LDA predicts that MnFeNi2 (Pmmm) (remark: not the ground state) has a near-Fermi-level density of states (DOS, window half-width ≈ 0.2 eV) of 1.274 states/eV per atom, a mean Fermi velocity ⟨vF⟩ of 2.382 10⁵ m/s, a spin polarization P close to the Fermi level of 33.73 % and a maximum site-projected spin moment of 2.477 μ_B.
HSE06 gives zinc blende CdS a theoretical min. direct gap of 1.871 eV. In experiments on CdS (F-43m), the band gap is 2.42 eV (sphalerite, 298 K).
LDA gives ReBiO4 (Cmcm) (-2% uniaxial strain along [001]) a theoretical band gap of 0.0 eV.
HSE06 gives a two-dimensional (2D) nanosheet of PbTiBr6 (+1.6% uniaxial strain along a shortest lattice vector) an ionisation energy of 7.2 eV.
Stillinger-Weber (force field) predicts that Zn2SSe (P3m1, #156) (-2.4% biaxial strain in the (0001) plane) has a strain energy of 11.82 meV atom⁻¹ and an average in-plane stress (σxx + σyy)/2 (tensile > 0) of -3.961 GPa.
r2SCAN gives Al4PAsSb2 (P3m1, #156) a V/N of 25 Å3/atom.
PET-OMat-S (machine-learned potential) predicts that Na2FeO4 (Cmcm, #63) (-1.6% biaxial strain in the (001) plane) (remark: without LO-TO splitting) has a highest phonon wavenumber at q = 0 (without LO–TO splitting) of 866 1/cm.
r2SCAN+D3(BJ)-ATM predicts that magnesite (MgCO3) (R-3c) has a V/N of 9 Å3/atom. As measured, it has a volume of 9.30 Å³/atom (diffraction).